With DFT-r2SCAN, we obtain for MoMnIrGe (space group Imm2) (remark: doubtful) a cell parameter a of 4.298 Å, a cell length b of 4.299 Å, a c-axis lattice parameter of 6.080 Å, a volumetric mass density of 12.29 g cm⁻³, a mean distance to the closest neighbouring atom of 2.632 Å and a mean bond length at the Ge site for 8-fold coordination of 2.633 Å. With HSEsol, we obtain for CuBC4N4 (space group P-43m) (-1.5% uniaxial strain along [001]) a V/N of 16 A^3/atom. Calculations on TaTe2H (space group R3m) with rVV10 yield a G_VRH of 25.83 GPa, an isotropic Young's modulus in the Voigt–Reuss–Hill (VRH) scheme of 64.76 GPa, a stiffness matrix element C11 of 137.9 GPa, a stiffness matrix element C12 of 40.20 GPa and a stiffness matrix element C13 of 13.75 GPa. Calculations on Ti4ZrN4 (space group I4/m) with DFT-HSE06 yield an electronic density of states near the Fermi level (within about 0.2 eV) of 0.376 states/eV per atom. With DFT-r2SCAN, we obtain for Tl2In3Cl2Br3 (space group Cm) a largest normal-mode wavenumber at the simulation cell's Brillouin-zone center of 121.1 cm-1. Calculations on FrCs3I4 (space group Cmmm) with DFT-r2SCAN (remark: without LO-TO splitting) yield a maximum zone-center phonon frequency (no LO-TO splitting) of 64 cm-1. Calculations on Ta2NbWRu2 (space group Cmmm) (uniaxially strained by -1.5% along [001]) with PET-OMAD-S (machine-learned potential) yield an energy difference ΔE with respect to the unstrained lattice of 2.605 meV/atom and a tension-positive uniaxial stress of -3.494 GPa. Calculations on IrB2 (iridium diboride) (space group Pmmn) with DFT-PBEsol (remark: without LO-TO splitting) yield a maximum zone-center phonon frequency (no LO-TO splitting) of 747 cm-1. With DFT-PBEsol, we obtain for Ti2Ru3In (space group P4/mmm) a bulk modulus B of 214 GPa. Calculations on NaAgCdS2 (space group P3m1) with AM05 yield a calculated bandgap of 0.0 eV. Calculations on LiCaCl3 (space group R3c) with DFT-HSE06 yield a V/N of 24 A^3/atom. With DFT-PBEsol, we obtain for Cu2CoBr4 (space group I-42m) a V/N of 24 A^3/atom. With PET-OMAD-S (machine-learned potential), we obtain for Nb2TiSiC4 (space group P3m1) a V/N of 13 A^3/atom. With vdW-DF3-opt2, we obtain for HgSe (mercury(II) selenide) (space group P42/mnm) a V/N of 31 A^3/atom. Experimentally, HgSe (F-43m) has a volume of 27.98 Å³/atom (diffraction). Calculations on CrFeCoSi (space group F-43m) with DFT-PBEsol (remark: without LO-TO splitting) yield a maximum zone-center phonon frequency (no LO-TO splitting) of 339 cm-1. With rVV10, we obtain for MoW3Te8 (space group P-6m2) a lowest Γ-point phonon frequency excluding acoustic modes (imaginary reported as negative) of 66.56 cm-1. With PET-OMat-S (machine-learned potential), we obtain for RuGe2 (space group Pnnm) (at the lattice parameters of PtGe2) (remark: without LO-TO splitting) a maximum zone-center phonon frequency (no LO-TO splitting) of 331 cm-1. With Stillinger-Weber (force field), we obtain for Cd5SSeTe3 (space group R3m) a bulk modulus B of 48 GPa. Calculations on NbVRu (space group I4mm) with DFT-PBEsol (remark: without LO-TO splitting) yield a maximum zone-center phonon frequency (no LO-TO splitting) of 304 cm-1. Calculations on CaAuO2 (space group C2/m) (at the lattice parameters of SrAuO2) with DFT-PBEsol (remark: without LO-TO splitting) yield a maximum zone-center phonon frequency (no LO-TO splitting) of 555 cm-1. Calculations on PbHfSe3 (space group P-1) with optPBE-vdW yield a formation energy of -0.9 eV per atom. With DFT-r2SCAN, we obtain for Zn4OTe3 (space group P-43m) (+3% (001) biaxial strain, out-of-plane dimension fixed) a lowest Γ-point phonon frequency excluding acoustic modes (imaginary reported as negative) of 57.30 cm-1. With DFT-HSE06, we obtain for InGaAl2P4 (space group P-42m) a calculated smallest direct gap of 2.342 eV. With HSEsol, we obtain for Rh3Pd3Zn3InGa2 (space group Cmm2) a V/N of 14 A^3/atom.